tetragonal rutile vanadium dioxide
functional: DFT (PBEsol)
volume per atom: 9.6 Å³/atom
lab value: volume 9.77 Å³/atom (diffraction)

Sr2Zn3Ga4Si (strontium zinc gallium silicide) (P-4m2), neutral V_Ga (site 1 of 3), 30-atom host supercell
functional: BEEF-vdW
electronic DOS in a window of about ±0.4 eV centered on the Fermi energy: 0.359 states/eV per atom

Ti-V-Cr-Mn compound TiVCrMn (F-43m), (110) surface plane, 6.2 Å slab
functional: DFT (PBEsol)
remark: doubtful
net spin moment: 0.43 Bohr magnetons per atom

Cr-Ga compound Cr4Ga (I4/m), vanadium dopant on a chromium site, 8.33% V doping
functional: DFT (r2SCAN)
remark: doubtful: the average over energy may be far from the value at the Fermi level itself, and can even change the other way
electronic DOS in a window of about ±0.4 eV centered on the Fermi energy: 0.668 states/eV per atom

(100) AgSbSe3 surface (C2/m), 13.6 Å slab
functional: DFT (PBEsol)
specific surface energy: 0.25 J/m2

NiCo2Se4 (C2/m), (010) surface, 3.5 Å film
functional: DFT-LDA
electronic DOS in a window of about ±0.2 eV centered on the Fermi energy: 0.889 states/eV per atom

Al6Te5Se3 (Pm)
functional: SG4
remark: doubtful: it includes the strain energy of another functional's geometry
enthalpy of mixing ΔH_mix from the R-3m end members Al3Se4 and Al3Te4: 42.02 meV per atom

Sc-Pd-Ag compound Sc4PdAg3 (P4/mmm), (110) surface plane, 9.4 Å slab
functional: hybrid DFT (HSE06)
remark: doubtful: the k-mesh, or the interpolation on it, may be too coarse
electronic DOS in a window of about ±0.2 eV centered on the Fermi energy: 0.622 states/eV per atom

NaAlP2Se6 (C2), freestanding sheet, 2 monolayers
functional: rVV10
cleaving energy: 0.32 J/m2

(100) In2GaP2Sb surface (I-4m2), 6.3 Å slab
functional: DFT (r2SCAN)
remark: doubtful: the gap is so narrow that the bands may be crossed or inverted
theoretical bandgap energy: 0.02 eV

Mg7Sb (P-6m2), Cd substituting for Mg (site 2 of 3), 1 in 42
functional: hybrid DFT (HSE06)
electronic DOS in a window of about ±0.4 eV centered on the Fermi energy: 0.300 states/eV per atom

W2Mo5C7 (P-6m2)
functional: DFT-LDA
electronic DOS in a window of about ±0.4 eV centered on the Fermi energy: 0.210 states/eV per atom

Mn-Fe-Pd-Ni compound Mn7FePd6Ni2 (C2)
functional: DFT (r2SCAN)
remark: not the ground state; doubtful: it relaxed to a cell whose proportions differ from the given one's by over 8%
net spin moment: 2.27 Bohr magnetons per atom

Fe-Pd-Ni compound FePd2Ni6 (C2/m)
functional: HISS
theoretical bandgap energy: 0.00 eV

Hg5Zn2Te7 (mercury zinc telluride) (F222), In_Hg (site 1 of 3), 1 out of 10
functional: PET-OMAD-S (machine-learned potential)
substitution energy: -0.19 eV

HfZr5Al2N2 (Amm2)
functional: AM05
electronic DOS in a window of about ±0.4 eV centered on the Fermi energy: 0.601 states/eV per atom

Ni-Au compound Ni5Au4 (I4/mmm)
functional: EAM (force field)
Voigt–Reuss–Hill shear modulus: 35.30 GPa
Young's modulus E in the Hill approximation: 97.52 GPa
c11: 202.9 GPa
c12: 84.22 GPa
c13: 122.5 GPa
c33: 166.4 GPa

SrPdAl3, (100) film, about 13 Å thick, with Mg for the outermost Al
functional: mBEEF
electron work function: 3.56 eV

(010) Pb5S2SeTe2 surface (C2/m), 8.7 Å slab
functional: r²SCAN+SOC
remark: doubtful: it includes the strain energy of another functional's geometry
specific surface energy: 0.22 J/m2

V2CAs2 (R-3m), freestanding sheet, 1L
functional: r²SCAN+rVV10
electron work function: 5.24 eV

Ba2LaFeO6 (Fm-3m), Rb substituting for Ba, 1 in 8
functional: DFT (r2SCAN)
remark: not the ground state
unit-cell parameter a: 8.396 Å
average distance from the dopant site to its 12 nearest neighbors: 3.053 Å
relative change in volume per atom: 0.186 %

CaPtPdGa2 (I-4m2)
functional: DFT (r2SCAN)
electronic DOS in a window of about ±0.4 eV centered on the Fermi energy: 0.456 states/eV per atom

W-Ag compound W5Ag (Cmmm), (010) surface plane, 13.9 Å slab
functional: HISS
electron work function: 4.28 eV

strontium selenite (SrSeO3) (P21/m), (100) surface plane, 4.2 Å slab
functional: hybrid DFT (HSE06)
ionization potential: 6.40 eV